Computed values

HSE06+D3(BJ)-ATM gives MgZnO2 (space group Cm, #8) (biaxial ε_∥ = -1%, (100) plane) a theoretical band gap of 3.79 eV. As measured, MgZnO2 (alloy, P63mc) has a band gap of 4.5 eV (film).

MACE-MPA-0 (machine-learned potential) gives La2WTe6 (space group R-3, #148) (at a pressure of 1.5 GPa) (remark: doubtful: it relaxed to a cell whose proportions differ from the given one's by over 8%) a volume of 30.1 Å³ per atom.

DFT-PBEsol gives In2Ga2SiO8 (space group C2/m, #12) an energy of formation of -1.98 eV per atom.

PET-MAD-S 1.6 (machine-learned potential) predicts that NbMoTe3 (space group P21/m, #11) has a shear modulus (Hill average) of 32.17 GPa, a Young's modulus (Hill average) of 81.74 GPa, a Poisson's ratio (Hill average) of 0.270, a longitudinal speed of sound in a polycrystal of 3.637 km/s, a transverse speed of sound in a polycrystal of 2.041 km/s and an elastic Debye temperature of 232.6 K.